Task: estimate the rev-vdW-DF2 result for Na₄InRh₃Se₈ (R-3m, no. 166) (remark: doubtful: it includes the strain energy of another functional's geometry).
Answer: formation energy from the elements -0.68 eV per atom

Task: estimate the r2SCAN meta-GGA result for AuCuSeS₃ (P2₁/m, no. 11).
Answer: reciprocal of the direction-averaged inverse hole effective mass 1.125 mₑ

Task: estimate the r²SCAN-L result for Ca₅Sc₃ (Cmmm, no. 65).
Answer: density of electronic states g(E) within roughly 0.4 eV on either side of the Fermi level 1.770 states/eV per atom

Task: estimate the HSE06 hybrid DFT result for B replacing C (B_C) (next to 2 Ta and 4 Ti) in Ti₅Ta₃C₄ (Cm, no. 8) (1 in every 8 substituted) (remark: doubtful: it includes the strain energy of another functional's geometry).
Answer: substitution energy 0.91 eV

Q: What does HISS+SOC give for the (0 1 0) facet of HgGeSe (P2₁/m, no. 11) (t_film = 4.0 Å)?
A: The ionization energy is 5.26 eV.

Task: estimate the r²SCAN+SOC result for a neutral vacancy on the Ga sublattice (V_Ga) in TaPt₉Ga₂ (P4/mmm, no. 123) (24 atoms/cell).
Answer: density of electronic states g(E) within roughly 0.4 eV on either side of the Fermi level 0.552 states/eV per atom

Q: What does HSE06 hybrid DFT give for the (0 0 1) facet of ZrIr₂Si (Cmcm, no. 63) (t_film = 13.8 Å)?
A: The work function is 4.36 eV.

Q: What does r²SCAN+D3(BJ)-ATM give for a neutral Se-on-Te antisite in SrLaTeSe (R3m) (28-atom cell)?
A: The density of electronic states g(E) within roughly 0.4 eV on either side of the Fermi level is 0.461 states/eV per atom.

Task: estimate the N12 result for HfVSnS6 (Cm).
Answer: magnetic moment 0.11 μB/atom

Task: estimate the SOGGA result for Mo replacing vanadium (Mo_V) in Rb₂CuVS₄ (Fddd, no. 70) (1 in every 4 substituted).
Answer: net spin magnetisation per cell 1.001 μ_B and largest local magnetic moment (spin contribution) 0.579 μ_B

As measured, TiO2 (Pbcn) has a band gap of 3.18 eV (powder, nanostructure, valence-loss EELS and UV-VIS diffuse reflectance).
Task: estimate the HISS result for titanium dioxide-II.
Answer: calculated widest DOS gap near the Fermi level EF 4.981 eV and calculated gap between the highest occupied and lowest unoccupied levels 4.981 eV

Task: estimate the WC result for the (1 1 0) facet of Co₂Ni₃Al₂ (C2/m, no. 12) (t_film = 9.8 Å).
Answer: calculated band gap 0.00 eV

Task: estimate the r²SCAN+SOC result for BaSr₂Zn (P4mm, no. 99).
Answer: density of electronic states g(E) within roughly 0.2 eV on either side of the Fermi level 1.042 states/eV per atom

Experimentally, Fe3Si (Fm-3m) has an ordered moment of 1.2 μB (for Fe).
Q: What does DFT (PBEsol) give for triiron silicide (Fm-3m, no. 225)?
A: The density of electronic states g(E) within roughly 0.4 eV on either side of the Fermi level is 0.921 states/eV per atom, the spin polarization ratio near the Fermi energy is 19.27 % and the largest local magnetic moment (spin contribution) is 2.488 μ_B.

Q: What does SevenNet-l3i5 (machine-learned potential) give for In₅Te₂Se₂S (R3m, no. 160)?
A: The mean atomic volume is 27.7 Å^3/atom.

Task: estimate the SevenNet-l3i5+D3(BJ) (machine-learned potential) result for a sheet of SiTe (Cmc21) (3 layers) (remark: doubtful).
Answer: cleavage energy Ecl 0.35 J m-2

Q: What does revM06 give for ZrI₂Cl (Amm2, no. 38)?
A: The calculated gap between the highest occupied and lowest unoccupied levels is 2.632 eV.

Task: estimate the r2SCAN meta-GGA result for Zn replacing Ag (Zn_Ag) in AgNi₂AsO₆ (R3, no. 146) (1 in every 4 substituted).
Answer: a-axis length 4.970 Å, lattice parameter c 14.17 Å, ⟨d⟩ from the doped site to its 6 NNs 2.224 Å and ΔV_atom/V_atom -1.548 %

Task: estimate the r2SCAN meta-GGA result for the (1 0 0) facet of MgGa₂Al₂ (I4/mmm, no. 139) (t_film = 10.3 Å).
Answer: calculated band gap 0.00 eV

Task: estimate the r2SCAN meta-GGA result for the (11-20) facet of La₂NiTiO₆ (R-3, no. 148) (t_film = 11.1 Å) (remark: not the ground state).
Answer: magnetic moment 0.20 μB/atom

Q: What does DFT (PBEsol) give for the (0 1 0) facet of HfW₃C₄ (C2/m, no. 12) (t_film = 4.7 Å)?
A: The work function is 4.50 eV.

Q: What does vdW-DF-C09 give for a slab cut parallel to the (10-10) plane of Sc₃RuPt₂ (≈12-Å-thick layer, film plane {211} in the underlying cubic frame)?
A: The work function is 3.28 eV.

Q: What does DFT-LDA give for a neutral vacancy on the Sn sublattice (V_Sn) (next to 3 Sc, 6 Sn and 3 Zr) in Sc₃ZrSn₂N₂ (P3m1, no. 156) (vs. pure elements, 32 atoms/cell) (remark: doubtful: it includes the strain energy of another functional's geometry)?
A: The E_f is 2.55 eV.

Task: estimate the HSE06 hybrid DFT result for the (110) surface of Zr2NbIn (P4/mmm) (7.5 Å film).
Answer: density of electronic states g(E) within roughly 0.2 eV on either side of the Fermi level 0.927 states/eV per atom